DFT results

compound; symmetry; case; theory; remark; result; experiment
CsYHgSe3; Cmcm; -; DFT-HSE06; -; volume per atom 32 Å^3/atom; volume 30.65 Å³/atom (153 K, diffraction)
cubic ScIrRh6; Fm-3m; scandium-site zirconium, 1/4 substitution; DFT-PBEsol; -; energy of substitution 0.0 eV; -
Zn3Al2Si3N8; Pm; C substituting for N (site 7 of 8), 12.5% C; DFT-PBEsol; -; DOS within ~0.4 eV of EF 0.124 states/eV per atom; -
tetragonal Ge3Si2C; I-4m2; neutral germanium vacancy (next to 4 Si), 54-atom supercell, elemental reference states; rMS-RPBEl; doubtful: it includes the strain energy of another functional's geometry; E_form 1.7 eV; -
IrRhZnAl; F-43m; -; PET-OMAD-S (machine-learned potential); -; bulk elastic modulus 209 GPa; -
tetragonal SrCoNiP2; I-4m2; -; DFT-PBEsol; -; "single-crystal elastic constant C13 65.91 GPa; single-crystal elastic constant C33 91.90 GPa; single-crystal elastic constant C44 50.80 GPa; maximum local spin moment 0.206 μB; Poisson's ratio (Hill) 0.293; polycrystalline longitudinal sound velocity 5.070 km/s"; -
tetragonal CaScPt2Al; I-4m2; neutral hydrogen in an interstitial position, supercell size: 25 atoms; SOGGA; -; DOS within ~0.4 eV of EF 0.535 states/eV per atom; -
tetragonal Ti2Ag; I4/mmm; silver-site yttrium, 1/9 substitution; optPBE-vdW; -; DOS within ~0.4 eV of EF 0.996 states/eV per atom; -